DFT results

LDA gives AuCuO (space group Cmme) a mean atomic volume of 14 Å^3/atom. MACE-MPA-0 (machine-learned potential) gives L10 MnGa (space group P4/mmm) (+0.5% biaxial strain in the (001) plane) a total energy per atom referenced to zero strain of 0.264 meV per atom and an average in-plane normal stress (+ tensile, − compressive) of 0.609 GPa. rev-vdW-DF2 gives WSeTe (space group P-6m2) (-1.5% biaxial strain in the (0001) plane) a mean atomic volume of 23 Å^3/atom. SevenNet-l3i5 (machine-learned potential) predicts that tetragonal Ba2YNbO6 (barium yttrium niobate) (space group No. 123) has a lowest Γ-point phonon frequency excluding acoustic modes (imaginary reported as negative) of -303.8 1/cm. rev-vdW-DF2 gives trigonal Ge2SbAsTe5 (space group No. 156) (+1.6% (0001) biaxial strain) a mean atomic volume of 29 Å^3/atom. r²SCAN gives tetragonal MnCuAlSn (space group No. 99) a magnetization M of 0.0 μB per atom. PET-OMat-S (machine-learned potential) predicts that Cd2AsCl (space group R-3m) has a C11 of 62.16 GPa, a C12 of 38.00 GPa, a C13 of 30.35 GPa, a C33 of 49.03 GPa and a C44 of 4.29 GPa. In experiments on YTiO3 (Pnma), the highest zone-centre phonon is 650 cm⁻¹ (single crystal, 80 K, polarized Raman scattering). GGA-PBE predicts that cubic YTiO3 (space group No. 221) (remark: without LO-TO splitting) has a highest-frequency Γ mode without LO–TO splitting of 670 1/cm. HSE predicts that Ge5Si7 (space group P3m1) (-1% uniaxial strain along [1-100]) has a computed band gap E_g of 0.6 eV. CHGNet 0.3.0 (machine-learned potential) predicts that orthorhombic TaW2 (space group No. 69) has a compression modulus of 281 GPa. In experiments on GaSe (P63/mmc), the volume is 24.13 Å³/atom (diffraction). r2SCAN+D3(BJ)-ATM predicts that beta-gallium(II) selenide has a mean atomic volume of 25 Å^3/atom. MACE-MPA-0 (machine-learned potential) gives cubic TaMoCo4 (space group No. 216) a compression modulus of 218 GPa. HSE06+D3(BJ) predicts that vacancy-ordered double perovskite cesium hexaiodostannate(IV) ((001)-plane biaxial strain: -3%, cell clamped out of plane) has a computed lowest direct bandgap of 0.417 eV. GGA-PBE gives MgZnO2 (space group P3m1) (+2% biaxial strain in the (10-10) plane, other dimensions held) (remark: without LO-TO splitting) a highest-frequency Γ mode without LO–TO splitting of 493 1/cm. In experiments on MoSSe (Janus 1H monolayer, P3m1), the optical gap is 1.75 eV (monolayer, 77 K, photoluminescence). HSE06@PBE gives MoSSe (space group P63mc) (+1.6% uniaxial strain along [1-100]) (remark: doubtful: the k-points may have missed a band edge, or a crossing of bands) a computed band gap E_g of 1.1 eV. As measured, unstrained ScN (Fm-3m) has a volume of 11.39 Å³/atom (diffraction). PET-MAD-S 1.6 (machine-learned potential) gives rock salt scandium mononitride (space group No. 225) (+0.8% (001) biaxial strain) a mean atomic volume of 11 Å^3/atom.